Crystal	Symmetry	System	Theory	Calculated band gap [eV]	observed
CdCl2-type CoCl2	-	atomically thin sheet, 3 layers thick	HSE06 hybrid DFT	4.10	CoCl2 (R-3m): band gap = 3.9 eV (film, 1 layer, scanning tunnelling spectroscopy at low temperature)
CdMg2Se2Te (100)	Cmc2_1, No. 36	t_film = 13.0 Å	HSE06 hybrid DFT	3.09	-